Benchmark for 2H-NbS2

Lattice constant c: calculated: PBE+D3(BJ) 11.88 Å; rev-vdW-DF2 11.81 Å; rVV10 11.99 Å; r2SCAN+rVV10 12.03 Å; r2SCAN+D3(BJ) 11.95 Å | lab: 11.89 Å (2H, diffraction); 11.95 Å (X-ray diffraction); 11.97 Å (powder X-ray diffraction); 11.96 Å (hexagonal P63/mmc)
Density: calculated: PBE+D3(BJ) 4.643 g/cm³; r2SCAN+rVV10 4.45 g/cm³; rev-vdW-DF2 4.45 g/cm³; r2SCAN meta-GGA 4.24 g/cm³; r2SCAN+D4 4.4 g/cm³; optB86b-vdW 4.58 g/cm³; r2SCAN+D3(BJ) 4.532 g/cm³; DFT (PBEsol) 4.7 g/cm³ | lab: 4.41 g/cm³ (hexagonal)
Band gap: calculated: DFT (PBEsol) 0.00 eV; vdW-DF-C09 0.00 eV; LDA (VWN) 0.00 eV; r2SCAN+rVV10 0.15 eV; OFR2 0.00 eV; BEEF-vdW 0.00 eV; PBE+SOC 0.00 eV; GW (G0W0@PBE) 0.00 eV; PBEsol+DMFT 0.00 eV; HISS 0.00 eV; r2SCAN meta-GGA 0.19 eV; DFT-LDA 0.00 eV; HSE06 hybrid DFT 0.53 eV; DFT (PBE) 0.00 eV | lab: 0 eV (a metal, no gap)
Lattice constant a: calculated: rev-vdW-DF2 3.325 Å; PBE+D3(BJ) 3.302 Å; rVV10 3.376 Å; r2SCAN+D3(BJ) 3.333 Å; r2SCAN+rVV10 3.338 Å | lab: 3.31 Å (2H); 3.33 Å (X-ray diffraction)
Debye temperature: calculated: r2SCAN+rVV10 333 K | lab: 304 K (powder, calorimetric, relaxation calorimetry)